Computed values

* Ag₂Al₇CaSr₂ (#12), Cd_{Al} (6-fold site), 1 of 21 replaced: r2SCAN+SOC electronic density of states near the Fermi level (within about 0.4 eV) 0.384 states/eV per atom
* Na₂O₂Sr (#164): r2SCANh computed max. energy gap near E_F 4.163 eV, computed ε(lowest unoccupied) − ε(highest occupied) 4.163 eV
* Br₂Cl₂Cs₂Pb(100) slab (#139), 11.2 Å thick film: LDA ionization potential 5.58 eV
* Rh₂SiTi (#139): HSE12s electronic density of states near the Fermi level (within about 0.4 eV) 0.161 states/eV per atom
* Cd₂Mg₂S₃Se (#123): AM05 elastic modulus C33 144.7 GPa, elastic modulus C44 38.42 GPa, ν_H 0.256, v_L (polycrystal) 5.309 km/s, aggregate shear-wave velocity V_S 3.041 km/s, Θ_D (elastic) 371.7 K
* Ga4Se3Te3 (Cm), neutral Se vacancy (site 2 of 3), 30-atom cell, from the pure elements: LDA (remark: doubtful: it includes the strain energy of another functional's geometry) formation energy 2.17 eV
* C₆Hf₅Sc, thin film exposing the (010) face, slab thickness ca. 10 Å, Miller indices {110} in the underlying cubic lattice, Ti substitution at the outermost Hf positions: GGA-PBEsol computed bandgap 0.00 eV
* S₄Se₂Sn₂Zr (#12), two-dimensional crystal, 2L: r2SCAN+rVV10 m_e* 0.80 m_0
* CoSc₅(100) slab (#12), 20.3 Å thick film: GGA-PBEsol work function φ 3.20 eV
* Cl₆K₂Pu (#12): MACE-MPA-0 (machine-learned potential) V/N 34.0 A^3/atom; vs measured: volume = 31.14 Å³/atom (diffraction)
* ClSbSe (#166), two-dimensional crystal, 1L nanosheet: HSE06+D3 mean distance to the closest neighbouring atom 2.791 Å, thickness d from the bottommost to the topmost atom 3.213 Å, lattice parameter a 3.979 Å
* Ga₃NiSc₃Si₂ (#157), Va_{Ga}×, 27-site supercell: r²SCAN average outward displacement of the defect's nearest neighbors -0.025 Å, maximum host-atom displacement 0.149 Å
* Sc2Pt2Ga3Al (Cm), neutral Sc-on-Pt antisite (next to 1 Al, 5 Ga and 3 Sc), 32-atom cell: BEEF-vdW electronic density of states near the Fermi level (within about 0.4 eV) 0.466 states/eV per atom
* Sc2Pd2Ge (C2/c), (110) surface, 9.5 Å film: HSE computed bandgap 0.00 eV
* GeHfO₈Si₂ (#71), Si_{Hf}×, relative to the pure elements, supercell of 48 atoms: GGA-PBEsol formation energy 1.50 eV
* Al2SnSi3O11 (P1): rev-vdW-DF2 (remark: doubtful: the cell and its end members may not have kept one structure) mixing energy relative to Al₂Si₄O₁₁ and Al₂Sn₄O₁₁ in the P-1 structure 49.20 meV per atom
* NbO₅Ta (#5), Va_{O}× (site 1 of 6), relative to the pure elements, supercell of 28 atoms: MACE-MPA-0 (machine-learned potential) formation energy 4.99 eV
* C₆Ca(10-10) slab (#166), 6.2 Å thick film: PBEsol+D3(BJ) (remark: doubtful: it includes the strain energy of another functional's geometry) surface energy per unit area 2.98 J m-2
* BeNaP(11-20) slab (#187), 3.7 Å thick film: HSE ionization potential 3.61 eV
* AgCo₂ (#164): MACE-MPA-0 (machine-learned potential) (remark: without LO-TO splitting) highest Γ-point phonon frequency 229 cm-1
* C₄CuN₆ (#136): rev-vdW-DF2 V/N 15.2 A^3/atom
* Au₄PtSc₅ (#123): HSE computed bandgap 0.00 eV
* Al₃PtY₄ (#25): r²SCAN electronic density of states near the Fermi level (within about 0.4 eV) 0.762 states/eV per atom
* Al₃Ni₂Ti (#123), Ta_{Ti}, 1 of 4 replaced: GGA-PBEsol electronic density of states near the Fermi level (within about 0.4 eV) 0.514 states/eV per atom
* Co₂Ni₇Pt₂(100) slab (#12), 11.4 Å thick film: GGA-PBEsol magnetic moment per atom 0.83 μ_B/atom
* C₂N₂Nb₃Ti(100) slab (#139), 10.9 Å thick film: HISS work function φ 3.40 eV
* tantalum metal (Ta) (#194), (0001) facet, 5.0 Å thick film: r²SCAN mean distance to the closest neighbouring atom 2.660 Å, film thickness measured between the outermost atomic centers 4.293 Å, minimum atomic pair distance r_min 2.633 Å
* CInNbV (#164), Ta_{Nb}, 1 of 8 replaced: GGA-PBEsol electronic density of states near the Fermi level (within about 0.4 eV) 0.582 states/eV per atom
* TaSn2Se6 (C2/m): rVV10 V/N 26.8 A^3/atom
* NbW₆ (#12): v2-sregTM electronic density of states near the Fermi level (within about 0.4 eV) 0.400 states/eV per atom
* GeO₈Si₂Sn (#1): r²SCAN mixing energy relative to GeSiO₄ and SnSiO₄ in the Pc structure -1.717 meV per atom
* BaGeRhSr(11-20) slab (#160), 8.6 Å thick film: GGA-PBEsol work function φ 2.80 eV